First-principles data

compound & space group & system & theory & remark & highest zone-center phonon [cm⁻¹] & expt. \\
\hline
tetragonal Fe$_2$B & I4/mcm, no. 140 & - & HSE06 hybrid DFT & without LO-TO splitting & 574 & - \\
MoAg$_3$ & Pmmm, no. 47 & - & EAM (force field) & doubtful: it relaxed to a cell whose proportions differ from the given one's by over 8%; without LO-TO splitting & 185 & - \\
Ba$_4$Zr$_3$PbO$_{12}$ & Im$\bar{3}$m, no. 229 & uniaxially strained by -0.8% along [111] & HSE06 hybrid DFT & without LO-TO splitting & 775 & - \\
TiAlC & P4/nmm, no. 129 & - & GGA-PBEsol & without LO-TO splitting & 686 & - \\
SOCl$_2$ & P2$_1$/m, no. 11 & - & rVV10 & without LO-TO splitting & 1173 & - \\
BaLi$_2$SiTe$_3$Se & Cm, no. 8 & - & r2SCAN meta-GGA & without LO-TO splitting & 398 & - \\
Mo$_3$Al & Immm, no. 71 & - & HSE06 hybrid DFT & without LO-TO splitting & 381 & - \\
Pd$_3$Rh & Pm$\bar{3}$m, no. 221 & - & r2SCAN meta-GGA & without LO-TO splitting & 226 & - \\
B$_5$N$_2$P$_2$As & R3m, no. 160 & - & MACE-MPA-0 (machine-learned potential) & without LO-TO splitting & 1002 & - \\
chalcopyrite AgAlTe$_2$ & - & - & r2SCAN meta-GGA & without LO-TO splitting & 313 & - \\
Ag3AsS4 & Pmn21 & - & PET-OMAD-S+D3(BJ) (machine-learned potential) & without LO-TO splitting & 388 & - \\
Ag$_2$HgSnS$_2$Se$_2$ & Fmm2, no. 42 & -1.2% (001) biaxial strain & PET-OMAD-S (machine-learned potential) & without LO-TO splitting & 308 & - \\
HfIrCu & Cmcm & -2.25% biaxial strain in the (010) plane & GGA-PBEsol & without LO-TO splitting & 269 & - \\
Cs2KAlCl6 & Fm-3m & - & r2SCAN meta-GGA & without LO-TO splitting & 338 & - \\
MgPb2SnS4 & C2/m & - & PET-OMat-S (machine-learned potential) & without LO-TO splitting & 242 & - \\
VRh & P4/mmm, no. 123 & - & r2SCAN meta-GGA & without LO-TO splitting & 257 & - \\
wurtzite BN & - & - & HSE06 hybrid DFT & without LO-TO splitting & 1156 & BN (hexagonal, AA' stacking, P63/mmc): highest zone-centre phonon 1366 cm⁻¹ (Raman spectroscopy) \\
Y$_2$SiTe & P4/mmm, no. 123 & - & DFT-LDA & without LO-TO splitting & 245 & - \\
Zn$_4$SeSPo$_2$ & I$\bar{4}$, no. 82 & uniaxially strained by +3% along [110], zero transverse strain & GGA-PBEsol & without LO-TO splitting & 270 & - \\
Ga & R$\bar{3}$m, no. 166 & - & r2SCAN meta-GGA & without LO-TO splitting & 284 & Ga (Cmce): highest zone-centre phonon 246 cm⁻¹ (Raman scattering) \\
Cd2Zn4S5Se & R3m & - & PET-MAD-S 1.6 (machine-learned potential) & without LO-TO splitting & 346 & - \\
Ba$_4$MgSe$_5$ & R$\bar{3}$m, no. 166 & - & r2SCAN meta-GGA & without LO-TO splitting & 237 & - \\
BaCoPtP$_2$ & I$\bar{4}$m2, no. 119 & - & SevenNet-l3i5 (machine-learned potential) & without LO-TO splitting & 319 & - \\
YInTe$_2$ & R$\bar{3}$m, no. 166 & - & GGA-PBEsol & without LO-TO splitting & 182 & - \\